[r2SCAN+D4] Ga3Fe (P4_2/mnm, tetragonal): lattice constant a = 6.164 Å, lattice constant c = 6.460 Å [experiment: a = 6.265, c = 6.559 Å (295 K, X-ray powder diffraction)]
[r2SCAN] Heusler MnCo2Si (Fm-3m, cubic): lattice constant a = 5.591 Å [experiment: a = 5.654 Å]
[r2SCAN+D3] Ni3TeO6 (R3, rhombohedral): lattice constant a = 5.089 Å, lattice constant c = 13.712 Å [experiment: a = 5.109, c = 13.767 Å (292 K, X-ray diffraction)]
[SCAN] AuGa2 (Fm-3m): lattice constant a = 6.014 Å [experiment: a = 6.07 Å (fluorite type (C1))]
[PBE+D3] B2 AlIr: lattice constant a = 2.986 Å [experiment: a = 2.988 Å (polycrystal, X-ray diffraction)]
[HSE06] olivine MnLiPO4: lattice constant a = 10.461 Å, lattice constant b = 6.100 Å, lattice constant c = 4.734 Å [experiment: a = 10.46, b = 6.1, c = 4.744 Å (diffraction, on the paper's own axes)]
[vdW-DF3-opt2] zircon (ZrSiO4): lattice constant a = 6.630 Å, lattice constant c = 6.013 Å [experiment: a = 6.604, c = 5.979 Å (zircon, powder, synthetic, undoped, X-ray diffraction)]
[HSE06+D3] Ca12Al14O33 (I-4): lattice constant a = 11.911 Å, lattice constant c = 11.819 Å
[BLYP] A15 GaMo3 (Pm-3n, cubic): lattice constant a = 5.032 Å [experiment: a = 4.938 Å (2 K, diffraction)]
[revPBE+D3] Ta2K3AsSe11 (Cc, monoclinic): lattice constant a = 14.731 Å, lattice constant b = 12.609 Å, lattice constant c = 9.775 Å, cell angle β = 100.30 degrees
[RPBE] Rb4GeP4S12 (C2/c, monoclinic): lattice constant a = 13.850 Å, lattice constant b = 8.763 Å, lattice constant c = 25.257 Å, cell angle β = 104.37 degrees
[r2SCAN] NiO (Fm-3m): lattice constant a = 4.163 Å [experiment: a = 4.177 Å (rock salt, 299 K, X-ray diffraction)]
[vdW-DF3-opt2] Ni3Ce7 (P6_3mc, hexagonal): lattice constant a = 9.423 Å, lattice constant c = 5.919 Å
[LDA] rhombohedral KIO3: lattice constant a = 6.045 Å, lattice constant c = 7.531 Å
[r2SCAN] In2Ag2GeSe6 (Cc, monoclinic): lattice constant a = 12.874 Å, lattice constant b = 7.593 Å, lattice constant c = 12.825 Å, cell angle β = 109.46 degrees [experiment: a = 12.692, b = 7.492, c = 12.644 Å (on the paper's own axes)]
[PBEsol] NiSO4·H2O (C2/c): lattice constant a = 6.647 Å, lattice constant b = 7.717 Å, lattice constant c = 7.365 Å, cell angle β = 116.70 degrees [experiment: a = 6.829, b = 7.605, c = 7.463 Å (monoclinic kieserite type (alpha), single crystal, 293 K, C2/c setting, single-crystal XRD, on the paper's own axes)]
[optB88-vdW] EuZn2P2 (P-3m1): lattice constant a = 4.089 Å, lattice constant c = 6.848 Å [experiment: a = 4.087, c = 7.008 Å (trigonal CaAl2Si2-type, 300 K, powder XRD Rietveld refinement)]
[rVV10] GdFeO3 (Pnma): lattice constant a = 5.711 Å, lattice constant b = 7.699 Å, lattice constant c = 5.374 Å [experiment: a = 5.578 Å (powder XRD, on the paper's own axes)]
[rVV10] Ca4LaO10B3 (Cm, monoclinic): lattice constant a = 8.188 Å, lattice constant b = 16.168 Å, lattice constant c = 3.640 Å, cell angle β = 101.25 degrees [experiment: a = 8.168, b = 16.081, c = 3.63 Å (X-ray diffraction, on the paper's own axes)]
[revPBE+D3] FeSiO3 (Pbca, orthorhombic) (remark: D3 may have made this false; it relaxed far from the starting structure): lattice constant a = 5.321 Å, lattice constant b = 19.127 Å, lattice constant c = 8.920 Å [experiment: a = 5.237, b = 18.418, c = 9.078 Å (297 K, diffraction, on the paper's own axes)]
[r2SCAN] Re2P (Pnma, orthorhombic): lattice constant a = 5.528 Å, lattice constant b = 2.946 Å, lattice constant c = 10.054 Å [experiment: a = 5.54, b = 2.939, c = 10.04 Å (diffraction, on the paper's own axes)]
[HSE06] BiAgCs2Cl6 double perovskite: lattice constant a = 10.893 Å [experiment: a = 10.777 Å (double perovskite)]
[r2SCAN+D3] MoPt2-type Pt2V: lattice constant a = 2.715 Å, lattice constant b = 3.803 Å, lattice constant c = 8.317 Å [experiment: a = 2.73, b = 3.8, c = 8.323 Å (diffraction, on the paper's own axes)]
[vdW-DF3-opt2] rock-salt ScN (Fm-3m): lattice constant a = 4.482 Å [experiment: a = 4.509 Å (diffraction)]